Calculated properties

## FeCuS2 (space group P-1)
DFT (r2SCAN) results
average volume per atom: 18.3 A^3/atom
measured: FeCuS2 (I-42d): volume 18.22 Å³/atom (diffraction)

## CrO2H (space group Pnnm)
DFT-PBE results
average volume per atom: 7.8 A^3/atom
measured: CrO2H (Pmn21): volume 7.82 Å³/atom (diffraction)

## BiCaRb (space group P4/nmm)
DFT (r2SCAN) results
average volume per atom: 43.0 A^3/atom

## Pt7Os2Hf3 (space group P4/mmm)
DFT (r2SCAN) results
average volume per atom: 15.9 A^3/atom